[HSE06] SrTiO3 (P4mm), Fe at the Ti position, -0.8% equibiaxial strain parallel to (001), Fe doping level 12.5% (remark: doubtful): calculated widest gap near the Fermi level = 1.354 eV; vs observed: undoped SrTiO3 (perovskite): band gap = 3.2 eV (indirect, approximate)
[PBEsol] rock-salt SrTe (Fm-3m), Hg at the Sr position, 1 in every 16 substituted: calculated widest gap near the Fermi level = 0.661 eV, calculated gap between filled and empty levels = 0.619 eV; vs observed: undoped SrTe (Fm-3m): smallest direct gap = 3.6 eV (optical spectroscopy)
[HSE06] ordered Ga0.5Al0.5N (P3m1): calculated widest gap near the Fermi level = 4.050 eV, calculated gap between filled and empty levels = 4.050 eV
[PBE] zinc-blende ZnTe, I at the Te position, 1 in every 16 substituted: calculated widest gap near the Fermi level = 1.000 eV, calculated gap between filled and empty levels = 0.000 eV; vs observed: undoped ZnTe (sphalerite, F-43m): band gap = 2.25 eV (at Γ)
[PW91] SnGe4STe4 (Cm), I at the Te position (site 2 of 4), 1 in every 12 substituted: calculated widest gap near the Fermi level = 0.470 eV, calculated gap between filled and empty levels = 0.000 eV
[optB88-vdW] ordered Cd0.5Zn0.5S (P3m1), Sb at the Cd position, 25% Sb doping (remark: doubtful): calculated widest gap near the Fermi level = 1.017 eV
[HSE06@PBE] Zr2GeSiO8 (I-4): calculated widest gap near the Fermi level = 6.046 eV, calculated gap between filled and empty levels = 6.046 eV
[PBE0] SnGeSi2O8 (Cmm2), neutral O vacancy (next to 1 Ge, 1 Si and 1 Sn), calculated in a cell of 24 atoms: calculated widest gap near the Fermi level = 3.782 eV, calculated gap between filled and empty levels = 3.782 eV